At the r2SCAN+rVV10 level, TaPbS<sub>2</sub>(11-20) (P6<sub>3</sub>/mmc) (film thickness 4.9 Å) shows a calculated band gap of 0.00 eV. When bulk TaPbS2 (P63/mmc) is measured, the band gap is 0 eV (a metal, no gap). According to DFT-r2SCAN, O<sub>i</sub><sup>0</sup> in TiVO<sub>4</sub> (Pc) (vs. pure elements, 36 atoms/cell) (remark: doubtful: it includes the strain energy of another functional's geometry) has a defect formation energy of 1.62 eV. At the rev-vdW-DF2 level, Ga<sub>In</sub><sup>0</sup> (site 1 of 4) in In<sub>2</sub>GaP<sub>3</sub> (P3m1) (vs. pure elements, 36 atoms/cell) (remark: doubtful: it includes the strain energy of another functional's geometry) shows a defect formation energy of -0.49 eV. At the DFT-PBE level, HfZrTiSiO<sub>8</sub> (I-4m2) shows a transverse speed of sound in a polycrystal of 3.643 km/s and an elastic Debye temperature of 535.0 K. At the DFT-PBE level, hexagonal PrH<sub>3</sub>O<sub>3</sub>(0001) (film thickness 3.7 Å) shows a surface energy of 0.25 J/m². At the SevenNet-l3i5 (machine-learned potential) level, Bi<sub>Ag</sub> in Cr<sub>2</sub>AgTe<sub>4</sub> (I4<sub>1</sub>/amd) (1 out of 4) shows a substitution energy of 0.37 eV. At the DFT-HSE06 level, the (11-20) surface of In2GaAs3 (P3m1) (8.6 Å film) shows an electron affinity of 3.86 eV. According to DFT (LDA), an isolated sheet of CuSnO<sub>2</sub> (P4mm) (number of layers: 2) (remark: doubtful) has a work function of 5.41 eV.